Task: estimate the GGA-PBEsol result for trigonal ordered Sn0.2Si0.8C (P3m1, No. 156) (remark: without LO-TO splitting).
Answer: ω_max(Γ) 917 cm⁻¹

Task: estimate the PET-OMAD-S (machine-learned potential) result for tetragonal WPt (P4/nmm, No. 129).
Answer: V/N 15 A^3/atom

Task: estimate the PET-OMat-S (machine-learned potential) result for hexagonal BaPt5 (P6/mmm, No. 191).
Answer: E_f -0.5 eV/atom

Task: estimate the MACE-MPA-0 (machine-learned potential) result for Mg3HgO4 (Imm2).
Answer: E_f -2.1 eV/atom

Task: estimate the GGA-PBEsol result for monoclinic Ag2CdSnS4 (Pm, No. 6) (uniaxial strain ε = +4.5% along [100]).
Answer: lowest zone-centre optic mode frequency (negative when imaginary) 28.60 cm⁻¹

Task: estimate the GGA-PBEsol result for rhombohedral KRhSe2 (R3m, No. 160).
Answer: bulk modulus B 58 GPa

Task: estimate the HSE06 result for 3R-ScCuO2.
Answer: computed energy band gap 3.7 eV
In experiments on it, the optical gap is 3.88 eV (3-layer polytype, powder, UV-vis absorption spectra).

Task: estimate the HSE06 result for monoclinic Rb2Zn2OSe2 (C2/m, No. 12).
Answer: V/N 25 A^3/atom

Task: estimate the HSE06 result for tetragonal Hf2CuIn (P4/mmm, No. 123).
Answer: V/N 19 A^3/atom

Task: estimate the mTASK result for Ba2SnI6 (C2/m).
Answer: computed energy band gap 3.3 eV

Task: estimate the LDA result for monoclinic ordered K0.5Na1.5HOCl (Pm, No. 6) (remark: doubtful: it includes the strain energy of another functional's geometry).
Answer: E_mix (ref. K2HOCl and Na2HOCl, both P21/m) 16.16 meV/atom

Task: estimate the BEEF-vdW result for hexagonal LaAgSb (P-6m2, No. 187).
Answer: V/N 28 A^3/atom

Q: What does GGA-PBEsol give for cubic K2HgTe (Fm-3m, No. 225)?
A: The E_f is -0.7 eV/atom.

Task: estimate the GGA-PBEsol result for orthorhombic Mg6HgO7 (Immm, No. 71) (remark: without LO-TO splitting).
Answer: ω_max(Γ) 634 cm⁻¹

Task: estimate the LDA result for tetragonal Zn2NF (I4_1/amd, No. 141).
Answer: E_f -1.0 eV/atom

Task: estimate the GGA-PBEsol result for tetragonal HfScCu (I4mm, No. 107).
Answer: C13 80.26 GPa, C33 134.6 GPa, C44 52.41 GPa, unscreened plasma energy averaged over polarisation directions 3.483 eV, Drude plasma frequency for light polarized in the basal plane 3.980 eV and Drude plasma energy ħω_p along the c axis 2.174 eV

Q: What does r²SCAN give for monoclinic ordered Hf0.75Zr0.25Ta0.5Nb0.5Ge (C2, No. 5)?
A: The electronic density of states near the Fermi level (within about 0.4 eV) is 0.455 states/eV per atom, the largest normal-mode wavenumber at the simulation cell's Brillouin-zone center is 278.3 cm⁻¹ and the E_mix (ref. Zr2TaNbGe2 and Hf2TaNbGe2, both Immm) is 0.778 meV/atom.

Q: What does GGA-PBEsol give for tetragonal NiAg2In (I4/mmm, No. 139)?
A: The E_f is 0.0 eV/atom.

Q: What does r²SCAN give for rhombohedral Mg7S2Se3Te2 (R3m, No. 160)?
A: The lowest zone-centre optic mode frequency (negative when imaginary) is 24.84 cm⁻¹.

Q: What does r²SCAN give for monoclinic Ti3NbSi8 (Cm, No. 8)?
A: The electronic density of states near the Fermi level (within about 0.4 eV) is 0.322 states/eV per atom, the largest normal-mode wavenumber at the simulation cell's Brillouin-zone center is 473.0 cm⁻¹ and the E_mix (ref. NbSi2 and TiSi2, both Cmcm) is -2.276 meV/atom.

Q: What does GGA-PBEsol give for Li2HgSiSe4 (I-4)?
A: The total (electronic + ionic) dielectric constant is 11.

Q: What does r²SCAN give for rhombohedral ordered Ge0.4375Si0.5625 (R3m, No. 160)?
A: The V/N is 21 A^3/atom.

Q: What does PET-OMAD-S (machine-learned potential) give for tetragonal Pb4CdTeSe4 (I4/m, No. 87) (remark: without LO-TO splitting)?
A: The ω_max(Γ) is 127 cm⁻¹.

Task: estimate the HSE06 result for tetragonal Ga2AlBAs4 (P-42m, No. 111).
Answer: V/N 20 A^3/atom

Q: What does r²SCAN0 give for NaAgZnS2 (P3m1)?
A: The computed Eg^dir is 1.708 eV.

Q: What does PBEsol+D3(BJ) give for cubic NaScOsH6 (F-43m, No. 216)?
A: The V/N is 8 A^3/atom.

Q: What does r²SCAN give for trigonal ordered AlAs0.25Sb0.75 (P3m1, No. 156) (uniaxial strain ε = +1.5% along [0001])?
A: The a is 4.260 angstrom, the c-axis lattice parameter is 14.30 angstrom, the density is 4.050 g/cm^3, the average nearest-neighbor distance is 2.601 angstrom, the d_min(As–first shell) is 2.498 angstrom and the longest center-to-vertex distance in the As coordination polyhedron is 2.572 angstrom.

Task: estimate the PET-OMAD-S (machine-learned potential) result for orthorhombic ordered Sn0.5Si0.5PbO4 (Cmmm, No. 65).
Answer: bulk modulus B 171 GPa

Task: estimate the GGA-PBEsol result for cubic ordered Sr0.5Ca0.5Cd (Fm-3m, No. 225).
Answer: V/N 29 A^3/atom

Task: estimate the r²SCAN result for CsHF (C2/m) (+1.5% uniaxial strain along [100], other dimensions held).
Answer: total (electronic + ionic) dielectric constant 6

Q: What does r²SCAN give for monoclinic ordered Sr0.5Ca0.5Al2O4 (Pm, No. 6)?
A: The CBM effective mass is 1.30 m_e.

Q: What does PBEsol+DMFT give for HgNi (Pm-3m)?
A: The max. long-lived d moment (PM state) is 0.097 Bohr magnetons, the largest instantaneous d-shell magnetic moment is 0.924 Bohr magnetons and the quasiparticle mass renormalization is 1.529.